Au2CuInSn4 (No. 31), at p = 0.5 GPa; PBE; volume per atom 24.4 Å³/atom
Mg2ZnO3 (No. 187), uniaxial [1-100] strain of +2.4%; rigid-ion Morse (force field); volume per atom 11.1 Å³/atom
TaGe2 (tantalum digermanide) (No. 139), uniaxial [100] strain of +2%; PBEsol; volume per atom 16.0 Å³/atom; vs experimental value: unstrained TaGe2 (P6222): volume = 15.79 Å³/atom (diffraction)
InS (Fm-3m), at 1 GPa; PBE+SOC; volume per atom 23.1 Å³/atom; vs experimental value: InS (Pnnm) at ambient pressure: volume = 23.29 Å³/atom (diffraction)
ZnGe4S5 (No. 139); PET-OMat-S (machine-learned potential); volume per atom 20.0 Å³/atom
pilsenite (Bi4Te3); LDA; volume per atom 33.1 Å³/atom; vs experimental value: volume = 34.22 Å³/atom (diffraction)
InGa3O6 (No. 146), (0001) in-plane biaxial strain of +1%; LDA; volume per atom 10.3 Å³/atom
Zr3HfTi4Si8 (Pmm2); revPBE; volume per atom 16.8 Å³/atom